Calculated properties

Compound & Space group & Case & Method & Remark & Maximum zone-center phonon frequency (no LO-TO splitting) [cm^-1] & expt. \\
\hline
TeAsF & P3m1 & - & r²SCAN+D3(BJ) & without LO-TO splitting & 261 & - \\
LN-type ZnTiO₃ & - & ε_[11̄00] = -0.8%, uniaxial & r2SCAN & without LO-TO splitting & 786 & - \\
ordered NaTaSe₀.₅S₁.₅ & P3m1 & - & PBEsol & without LO-TO splitting & 384 & - \\
Zn₂InNO₂ & Cmc2₁ & - & r2SCAN & without LO-TO splitting & 598 & - \\
Ba-Au-In compound BaAu₃In & I4mm & - & PBEsol & without LO-TO splitting & 159 & - \\
beryllium copper aluminum telluride Be₂CuAlTe₄ & I4̄2m & under 1.5 GPa & PBEsol & without LO-TO splitting & 486 & - \\
B2 PdAl & Pm3̄m & +3.38% shear deformation between [110] and [001] & AM05 & without LO-TO splitting & 267 & - \\
In3GaSe2S2 & R3m & - & optB88-vdW & without LO-TO splitting & 278 & - \\
tungsten nickel gallium carbide W₄NiGaC₂ & P6̄m2 & - & PBEsol & without LO-TO splitting & 675 & - \\
WC-type NbN & P-6m2 & -2% uniaxial strain along [11-20] & PET-OMat-S (machine-learned potential) & without LO-TO splitting & 541 & - \\
Mg-Cu-Ga compound MgCu₂Ga & P4/mmm & +1.2% shear deformation between [100] and [001] & SevenNet-l3i5 (machine-learned potential) & doubtful: it relaxed to a cell whose proportions differ from the given one's by over 8%; without LO-TO splitting & 296 & - \\
trigonal BaSi₂ & P3̄m1 & +1.8% shear deformation between [0001] and [11̄00] & PBEsol & without LO-TO splitting & 419 & BaSi2 (orthorhombic, Pnma): highest zone-centre phonon = 486 cm⁻¹ (film, Raman microscopy) \\